BiSnZnCdSbTe(01-13) surface [P3m1, no. 156] was studied in r2SCAN+rVV10, where its surface energy per unit area equals 0.49 J/m^2.

Measurements on Mn3Ge (D0_22, I4/mmm) find a saturation moment per atom of 0.23 μB (298 K, composition Mn3.4Ge). Within r²SCAN, D019 Mn<sub>3</sub>Ge is found to have a net magnetic moment μ of 0.66 Bohr magnetons per atom.

Within r2SCAN+U, CuSiF6 [P-1] (remark: the magnetic order is undecided) is found to have a net magnetic moment μ of 0.12 Bohr magnetons per atom.

Ga<sub>4</sub>O<sub>5</sub> [C2/m, no. 12] was studied in r²SCAN, where its density ρ equals 5.65 g/cm3, its E<sub>hull</sub> (compound itself excluded from the hull) equals 46 meV/atom and its cohesive energy (E<sub>coh</sub>) equals 4.74 eV/atom.

Within r2SCAN+DMFT at 600 K, paramagnetic, Nb<sub>2</sub>Ti<sub>2</sub>La<sub>3</sub>Ba<sub>2</sub>O<sub>15</sub> [P-3c1, no. 165] is found to have a maximum root-mean-square z component of the instantaneous local moment in DMFT of 1.22 μB, a largest dynamically screened local magnetic moment along a single axis in the paramagnetic phase (DMFT) of 0.30 μB and a band gap of the paramagnetic state from DMFT of 0.0 eV.

Within r2SCAN+rVV10, Mo<sub>3</sub>Te<sub>5</sub> [Pm, no. 6] is found to have a cell volume per atom of 25.7 Å³ per atom.

Within r²SCAN, Ga<sub>5</sub>NiSr<sub>2</sub>Si [Cmcm, no. 63] is found to have an E<sub>form</sub> of -0.48 eV/atom.

Measurements on ZnGa2Te4 (alloy, I-42m) find a bulk modulus of 39.8 GPa (295 K, diamond-anvil X-ray diffraction to 12.1 GPa). defect chalcopyrite ZnGa2Te4 [I-4] was studied in r2SCAN+rVV10, where its B<sub>0</sub> equals 37 GPa.

Nb<sub>4</sub>Si<sub>3</sub> [C2/c, no. 15] was studied in r²SCAN, where its density ρ equals 6.82 g/cm3, its E<sub>hull</sub> (compound itself excluded from the hull) equals 35 meV/atom, its cohesive energy (E<sub>coh</sub>) equals 6.34 eV/atom and its density of states at the Fermi energy equals 0.53 per eV per atom.

Within r²SCAN, OsNaSiO<sub>5</sub>(22-1) surface [C2/c, no. 15] is found to have a surface energy per unit area of 1.21 J/m^2.

Ga<sub>3</sub>Br<sub>5</sub> [P4/mmm, no. 123] was studied in r2SCAN+rVV10, where its density ρ equals 4.71 g/cm3, its E<sub>hull</sub> (compound itself excluded from the hull) equals 226 meV/atom, its cohesive energy (E<sub>coh</sub>) equals 2.62 eV/atom and its density of states at the Fermi energy equals 0.11 per eV per atom.

ScHf(CN2)2N [P-1] was studied in r2SCAN+rVV10, where its E<sub>form</sub> equals -1.01 eV/atom.